Computed values

When AgCa₂SrN (P4/mmm) is calculated with hybrid DFT (HSE06), the calculated band gap is 0.00 eV.
When B4N3P (P3m1) is calculated with r2SCAN-L, the formation energy is -0.62 eV per atom.
When unstrained Si3N4 (γ, spinel, Fd-3m) is measured, the band gap is 5.05 eV (direct). We ran sX-LDA on γ-Si3N4 (Fd-3m) (+2% biaxial strain in the (111) plane) and found that its calculated band gap is 4.04 eV.
When NiZrTi (I4mm) is calculated with SevenNet-0 (machine-learned potential) (remark: without LO-TO splitting), the highest zone-center phonon is 204 cm⁻¹.
When In4SbAsBi2 (I-4) is calculated with DFT (PBEsol), the formation energy is -0.03 eV per atom.
In experiments on unstrained AlAs (F-43m), the volume is 22.67 Å³/atom (diffraction). When zinc blende AlAs (F4̄3m) (+0.75% isotropic strain within the (001) plane) is calculated with DFT (LDA), the volume is 22.5 Å³ per atom.
As measured, unstrained ZnS (zincblende, F-43m) has a band gap of 3.8 eV (direct). When zinc-blende ZnS (F-43m) (+1.6% biaxial strain in the (110) plane) is calculated with DFT (LDA), the calculated smallest direct gap is 1.704 eV.
When Sn₃Ge₂Si (Imm2) is calculated with hybrid DFT (HSE06), the calculated smallest direct gap is 0.352 eV and the hole mass (harmonic mean over directions) is 0.045 m_e.